{"formula": "gamma-TaNO", "xc": "SevenNet-0 (machine-learned potential)", "V/N [Å^3/atom]": 13.8, "experiment": "volume = 13.51 Å³/atom (diffraction)"}
{"formula": "ordered WS1.2Se0.8", "sg": "Cm", "case": "(001)-plane biaxial strain: -0.8%", "xc": "PBE+D3(BJ)", "V/N [Å^3/atom]": 18.2}
{"formula": "alpha-GaPO4", "sg": "P3121", "xc": "LDA", "V/N [Å^3/atom]": 12.3, "experiment": "volume = 12.74 Å³/atom (293 K, diffraction)"}
{"formula": "AlIn5PAs5", "sg": "Pm", "xc": "MACE-MPA-0 (machine-learned potential)", "V/N [Å^3/atom]": 27.9}